Task: estimate the PBE result for TaTiGeSi$_3$ (C2, No. 5) (under biaxial strain of -3.6% in the (100) plane, other dimensions fixed).
Answer: mean nearest-neighbour distance 2.506 Å, minimum first-shell distance around Si 2.472 Å and maximum distance from Si to its first-shell neighbors 3.259 Å

Q: What does PBE give for GaAuK$_2$I$_6$ (P4/mmm, No. 123) (remark: doubtful)?
A: The DOS near E$_F$ (about ±0.2 eV) is 0.127 states/eV per atom.

Q: What does LAK give for B1 GeC (-3% equibiaxial strain in (001))?
A: The DOS near E$_F$ (about ±0.2 eV) is 0.348 states/eV per atom, the mean magnitude of the group velocity on the Fermi surface is 6.615 10⁵ m/s, the strain-induced change in total energy is 20.97 meV/atom and the mean biaxial stress (tension positive) is -11.31 GPa.

Task: estimate the r2SCAN result for Co$_2$Ru$_2$NbTa (Imm2, No. 44).
Answer: maximum distance from Ta to its first-shell neighbors 3.005 Å

Q: What does HSE06 give for TiZrSn$_2$O$_6$ (Fm$\bar{3}$m, No. 225)?
A: The calculated E$_{gap}$ is 2.7 eV.

Task: estimate the PBE+U result for cubic FeLaO$_3$ (Pm$\bar{3}$m, No. 221).
Answer: total magnetic moment per atom 1.0 μB/atom
Experiment gives FeLaO3 (orthorhombic perovskite, Pnma) a saturation moment per atom of 0.0088 μB (single crystal, in a saturating field, weak ferromagnetic moment of canted antiferromagnet).

Q: What does HSE06 give for wurtzite InAs (P6$_3$mc, No. 186) (+1% equibiaxial strain in (0001))?
A: The calculated E$_{gap}$ is 0.5 eV.
In the lab, InAs (wurtzite, P63mc) shows a band gap of 0.44 eV (nanostructure, 300 K, polarized photocurrent spectroscopy).

Q: What does PBEsol give for SnS2 (Fd-3m)?
A: The atomic volume is 23 Å³/atom.

Task: estimate the PBE+D3(BJ) result for Zn$_3$MgO$_4$ (Amm2, No. 38).
Answer: atomic volume 13 Å³/atom

Task: estimate the PBE result for Al$_3$In$_3$N$_4$P$_2$ (P3m1, No. 156) (at p = 3 GPa).
Answer: DOS near E$_F$ (about ±0.4 eV) 0.091 states/eV per atom

Task: estimate the PBE result for a sheet of WS2 (+1.5% uniaxial strain in its plane, at right angles to a shortest lattice vector, other dimensions held).
Answer: mean nearest-neighbour distance 2.428 Å, thickness between the outermost atoms 3.479 Å, minimum first-shell distance around W 2.404 Å and maximum distance from W to its first-shell neighbors 2.796 Å

Q: What does PBEsol give for HfZrO$_4$ (P4/mmm, No. 123) (at p = 5 GPa)?
A: The (V − V$_0$)/V$_0$ is -1.835 %.